First-principles data

Q: What does r2SCAN+SOC give for the (110) surface of AgSn4Se5 in I4/m (6.5 Å film)?
A: The WF is 4.50 eV.

Task: estimate the r2SCAN+D3(BJ)-ATM result for a neutral Pt-on-Hf antisite in Hf2PtSi2 in P4/mbm (40-atom cell, from the pure elements).
Answer: formation energy 1.84 eV

In the lab, AlPt (P213) shows a band gap of 0 eV (a metal, no gap).
Task: estimate the HSE06 hybrid DFT result for FeSi-type AlPt.
Answer: theoretical Eg 0.00 eV

Task: estimate the r2SCAN meta-GGA result for a neutral Ga vacancy (next to 2 As and 2 P) in Ga2Al2PAs3 in Pmm2 (32-atom cell) (remark: doubtful: the moment doesn't fit the electron count, so bands are partly filled on this k-mesh).
Answer: net spin magnetization integrated over the cell 1.889 Bohr magnetons and largest on-site spin moment 0.243 Bohr magnetons

Q: What does r2SCAN+rVV10 give for the (11-20) surface of rhombohedral Fe₂LaSi in R-3m (thickness t = 6.1 Å)?
A: The DOS near EF (about ±0.2 eV) is 0.886 states/eV per atom, the spin polarisation of the electronic states near the Fermi level is -29.61 % and the largest on-site spin moment is 2.684 Bohr magnetons.

Q: What does N12 give for the (110) surface of tetragonal Y₅Te in P4/mmm (thickness t = 13.4 Å)?
A: The WF is 2.73 eV.

Q: What does HSEsol+SOC give for the (001) surface of orthorhombic MgCaGe in Pnma (thickness t = 8.3 Å)?
A: The electron affinity is 2.37 eV.

Task: estimate the r2SCAN+SOC result for Hf_{Zr} (site 2 of 3) in trigonal TiZr₃Sb₂As₂ in P3m1 (1 of 12 replaced).
Answer: DOS near EF (about ±0.4 eV) 0.365 states/eV per atom

Task: estimate the HSEsol result for cubic CuNb₃ in Pm-3n.
Answer: DOS near EF (about ±0.4 eV) 0.977 states/eV per atom

Q: What does SevenNet-l3i5 (machine-learned potential) give for neutral Ge_{Ni} in orthorhombic Ni₄TiHf₂Ge₄ in Immm (relative to the pure elements, supercell of 33 atoms)?
A: The formation energy is 1.76 eV.

Q: What does r2SCAN+SOC give for the (001) surface of Ca3Au4Ge2 in C2/m (15.9 Å film)?
A: The DOS near EF (about ±0.2 eV) is 0.441 states/eV per atom.

Task: estimate the PET-OMat-S (machine-learned potential) result for the (001) surface of orthorhombic Ni₆Pt₅V in Immm (thickness t = 11.3 Å).
Answer: surface energy γ 1.93 J/m^2

In the lab, CdSe (P63mc) shows a refractive index of 2.4 (at 4300 nm).
Task: estimate the revTPSS result for tetragonal cadmium(II) selenide (CdSe) in P4₂/mnm.
Answer: threshold energy for strong absorption (10 per micrometer) 2.605 eV, refractive index n (λ = 193 nm) 2.079 and 193 nm extinction coefficient 1.757

Task: estimate the HSE06 hybrid DFT result for the (001) surface of tetragonal Rh₂Ir in I4₁/amd (thickness t = 5.7 Å) (remark: doubtful: it includes the strain energy of another functional's geometry).
Answer: surface energy γ 3.05 J/m^2

Q: What does r2SCAN+rVV10 give for the (100) surface of BaNi2Ga2 in I4/mmm (8.3 Å film)?
A: The surface energy γ is 1.06 J/m^2.

Task: estimate the DFT-LDA result for a neutral Zr-on-Y antisite in YZrN2 in P4/mmm (32-atom cell).
Answer: DOS near EF (about ±0.4 eV) 0.258 states/eV per atom